Calculated properties

Calculations on HfTaAsP (P63mc) with PET-OMat-S (machine-learned potential) yield an elastic stiffness constant C44 of 127.0 GPa, a Poisson's ratio (Voigt–Reuss–Hill average) of 0.288, a longitudinal acoustic velocity (polycrystalline average) of 4.851 km s⁻¹, a transverse sound velocity vt of the polycrystalline aggregate of 2.648 km s⁻¹ and a Debye temperature from elastic wave velocities of 335.5 K.

Calculations on ScAcTeO6 (P312) with MACE-MPA-0+D3(BJ) (machine-learned potential) yield an elastic stiffness constant C44 of 56.78 GPa, a Poisson's ratio (Voigt–Reuss–Hill average) of 0.315, a longitudinal acoustic velocity (polycrystalline average) of 5.585 km s⁻¹, a transverse sound velocity vt of the polycrystalline aggregate of 2.903 km s⁻¹ and a Debye temperature from elastic wave velocities of 394.9 K.

Calculations on Zn5Cd2S5Te2 (R3m) with PBEsol yield an elastic stiffness constant C44 of 20.64 GPa, a Poisson's ratio (Voigt–Reuss–Hill average) of 0.328, a longitudinal acoustic velocity (polycrystalline average) of 4.363 km s⁻¹, a transverse sound velocity vt of the polycrystalline aggregate of 2.209 km s⁻¹ and a Debye temperature from elastic wave velocities of 258.6 K.

With MACE-MPA-0 (machine-learned potential), we obtain for HgZr5 (P4/mmm) an elastic stiffness constant C44 of 48.11 GPa, a Poisson's ratio (Voigt–Reuss–Hill average) of 0.366, a longitudinal acoustic velocity (polycrystalline average) of 4.017 km s⁻¹, a transverse sound velocity vt of the polycrystalline aggregate of 1.849 km s⁻¹ and a Debye temperature from elastic wave velocities of 218.7 K.

With PBEsol+D3, we obtain for SrSbH (R3m) an elastic stiffness constant C44 of 27.09 GPa, a Poisson's ratio (Voigt–Reuss–Hill average) of 0.270, a longitudinal acoustic velocity (polycrystalline average) of 3.469 km s⁻¹, a transverse sound velocity vt of the polycrystalline aggregate of 1.946 km s⁻¹ and a Debye temperature from elastic wave velocities of 221.5 K.

With r2SCAN, we obtain for AgYNa2I6 (R3) an elastic stiffness constant C44 of 4.37 GPa, a Poisson's ratio (Voigt–Reuss–Hill average) of 0.321, a longitudinal acoustic velocity (polycrystalline average) of 2.126 km s⁻¹, a transverse sound velocity vt of the polycrystalline aggregate of 1.091 km s⁻¹ and a Debye temperature from elastic wave velocities of 107.0 K.

Calculations on SrLa2 (I4/mmm) with PET-OMat-S (machine-learned potential) yield an elastic stiffness constant C44 of 14.33 GPa, a Poisson's ratio (Voigt–Reuss–Hill average) of 0.277, a longitudinal acoustic velocity (polycrystalline average) of 2.596 km s⁻¹, a transverse sound velocity vt of the polycrystalline aggregate of 1.441 km s⁻¹ and a Debye temperature from elastic wave velocities of 137.4 K.

Calculations on Pt2HfO6 (P-31m) with MACE-MPA-0+D3(BJ) (machine-learned potential) yield an elastic stiffness constant C44 of 104.4 GPa, a Poisson's ratio (Voigt–Reuss–Hill average) of 0.335, a longitudinal acoustic velocity (polycrystalline average) of 5.310 km s⁻¹, a transverse sound velocity vt of the polycrystalline aggregate of 2.644 km s⁻¹ and a Debye temperature from elastic wave velocities of 390.6 K.

Calculations on CdBeGeO4 (I-4) with MACE-MPA-0+D3(BJ) (machine-learned potential) yield an elastic stiffness constant C44 of 55.31 GPa, a Poisson's ratio (Voigt–Reuss–Hill average) of 0.289, a longitudinal acoustic velocity (polycrystalline average) of 5.608 km s⁻¹, a transverse sound velocity vt of the polycrystalline aggregate of 3.054 km s⁻¹ and a Debye temperature from elastic wave velocities of 440.1 K.

Calculations on MgMoAu2 (P4/mmm) with PET-OMAD-S (machine-learned potential) yield an elastic stiffness constant C44 of 93.11 GPa, a Poisson's ratio (Voigt–Reuss–Hill average) of 0.332, a longitudinal acoustic velocity (polycrystalline average) of 4.176 km s⁻¹, a transverse sound velocity vt of the polycrystalline aggregate of 2.094 km s⁻¹ and a Debye temperature from elastic wave velocities of 276.1 K.

Calculations on Al2ZnMo (I-4m2) with HSE06 yield an elastic stiffness constant C44 of 113.7 GPa, a Poisson's ratio (Voigt–Reuss–Hill average) of 0.199, a longitudinal acoustic velocity (polycrystalline average) of 6.985 km s⁻¹, a transverse sound velocity vt of the polycrystalline aggregate of 4.284 km s⁻¹ and a Debye temperature from elastic wave velocities of 577.0 K.

Calculations on Al4PtSi (P4/mmm) with PET-OMat-S (machine-learned potential) yield an elastic stiffness constant C44 of 52.44 GPa, a Poisson's ratio (Voigt–Reuss–Hill average) of 0.320, a longitudinal acoustic velocity (polycrystalline average) of 5.222 km s⁻¹, a transverse sound velocity vt of the polycrystalline aggregate of 2.689 km s⁻¹ and a Debye temperature from elastic wave velocities of 344.2 K.

With PET-OMAD-S (machine-learned potential), we obtain for NiO (P42/mmc) an elastic stiffness constant C44 of 45.60 GPa, a maximum zone-centre vibrational frequency of the computational cell of 668.8 cm⁻¹, a Poisson's ratio (Voigt–Reuss–Hill average) of 0.374, a longitudinal acoustic velocity (polycrystalline average) of 6.528 km s⁻¹, a transverse sound velocity vt of the polycrystalline aggregate of 2.928 km s⁻¹ and a Debye temperature from elastic wave velocities of 463.9 K. Measurements on NiO (Fm-3m) find a longitudinal speed of sound of 6.6 km/s (293 K) and a transverse speed of sound of 3.68 km/s (293 K). Measurements on NiO (R-3m) find a Poisson's ratio of 0.28 (single crystal, 298 K, Voigt-Reuss-Hill average of measured pseudocubic elastic constants). Measurements on NiO (phase not stated) find a Debye temperature of 595 K (limit T to 0 K).

With PET-OMat-S (machine-learned potential), we obtain for CuPtCaSi2 (I-4m2) an elastic stiffness constant C44 of 53.38 GPa, a Poisson's ratio (Voigt–Reuss–Hill average) of 0.316, a longitudinal acoustic velocity (polycrystalline average) of 4.851 km s⁻¹, a transverse sound velocity vt of the polycrystalline aggregate of 2.519 km s⁻¹ and a Debye temperature from elastic wave velocities of 326.3 K.

With MACE-MPA-0 (machine-learned potential), we obtain for AlCaSr2 (P4mm) an elastic stiffness constant C44 of 15.96 GPa, a Poisson's ratio (Voigt–Reuss–Hill average) of 0.226, a longitudinal acoustic velocity (polycrystalline average) of 3.879 km s⁻¹, a transverse sound velocity vt of the polycrystalline aggregate of 2.308 km s⁻¹ and a Debye temperature from elastic wave velocities of 224.6 K.

Calculations on AlHg2CuSe4 (I-4) with PBEsol yield an elastic stiffness constant C44 of 28.69 GPa, a Poisson's ratio (Voigt–Reuss–Hill average) of 0.349, a longitudinal acoustic velocity (polycrystalline average) of 3.604 km s⁻¹, a transverse sound velocity vt of the polycrystalline aggregate of 1.737 km s⁻¹ and a Debye temperature from elastic wave velocities of 199.5 K.